DFT results

[hybrid DFT (HSE06)] AlInN₂ in P3m1, #156: calculated minimum direct band gap = 1.558 eV; vs experiment: Al0.5In0.5N (alloy, wurtzite, P63mc): optical gap = 2.56 eV (film, sputtered on sapphire, degenerate n-type 10^20-10^21 cm-3, Burstein-Moss shifted)
[vdW-DF] beta-N₄Si₃, initial structure: P63/m: calculated minimum direct band gap = 4.458 eV; vs experiment: N4Si3 (Fd-3m): band gap = 4.85 eV (powder, soft X-ray emission and absorption)
[hybrid DFT (HSE06)] GaS in P63mc: calculated minimum direct band gap = 2.656 eV; vs experiment: GaS (hexagonal, P63/mmc): smallest direct gap = 3.05 eV
[GW (G₀W₀@PBE)] O₄SZn in F4̄3m, #216, pressurized to 6 GPa: calculated minimum direct band gap = 8.362 eV
[DFT (LDA)] CsAsBr4 in Cmmm, on the lattice of CsAsI4: calculated minimum direct band gap = 1.315 eV
[HSE03] antifluorite ORb₂: calculated minimum direct band gap = 3.288 eV
[GW (G₀W₀@PBE)] AlBN₃Y in P3m1, #156: calculated minimum direct band gap = 2.787 eV
[mBJ] CdSSeZn in P3m1, #156, +1% (0001) biaxial strain: calculated minimum direct band gap = 2.080 eV; vs experiment: Cd0.5Zn0.5S0.5Se0.5 (wurtzite, P63mc): band gap = 2.45 eV (film, 300 K, optical transmission)
[GW (G₀W₀@PBE)] HfO₄Zr in P4̄m2, #115: calculated minimum direct band gap = 6.041 eV
[r²SCAN+D3(BJ)] CaMg2Bi2 in P-3m1: calculated minimum direct band gap = 1.167 eV
[hybrid DFT (HSE06)] γ-CuI in F4̄3m, #216: calculated minimum direct band gap = 2.828 eV; vs experiment: band gap = 2.95 eV (sphalerite, 298 K, direct)
[DFT-PBE] AlGa₃P₄ in P4̄3m, #215: calculated minimum direct band gap = 1.652 eV
[HSE06@PBE] AlAsGaSb in P3m1, #156, at the lattice parameters of GaAlPSb: calculated minimum direct band gap = 0.964 eV
[HSEsol] O₈Si₃Zr in C2/m, #12: calculated minimum direct band gap = 4.727 eV
[DFT (LDA)] GeSb₂SeTe₃ in R3m, #160, ε_biax = -1.5% in the (0001) plane, all other strains zero: calculated minimum direct band gap = 0.182 eV
[DFT-PBE] GaAl2P2As in Imm2: calculated minimum direct band gap = 1.608 eV
[GW (G₀W₀@PBE)] H₂NaO₂Rb in Pm, #6, +3% (001) biaxial strain: calculated minimum direct band gap = 5.199 eV
[HSE06@PBE] Ge₂Si in P3m1, #156, +1.5% (0001) biaxial strain: calculated minimum direct band gap = 0.934 eV
[DFT-PBEsol] Ca₃F₈Zn in Cmmm, #65, -2.4% (100) biaxial strain: calculated minimum direct band gap = 5.616 eV
[GW (G₀W₀@PBE)] zinc-blende GeSi, +1.6% (001) biaxial strain: calculated minimum direct band gap = 2.224 eV
[DFT-PBEsol] Pb2SSe in R-3m: calculated minimum direct band gap = 0.183 eV; vs experiment: PbS0.5Se0.5 (alloy, Fm-3m): band gap = 0.33 eV (300 K)
[DFT-PBEsol] GeSi₃Sn₂ in I4̄m2, #119, pressurized to 3 GPa: calculated minimum direct band gap = 0.212 eV
[DFT (r2SCAN)] AlIn₃N₄ in Cmmm, #65: calculated minimum direct band gap = 0.964 eV
[RPBE] Se₄TiZr in P4̄m2, #115 (remark: doubtful: the gap is so narrow that the bands may be crossed or inverted): calculated minimum direct band gap = 0.140 eV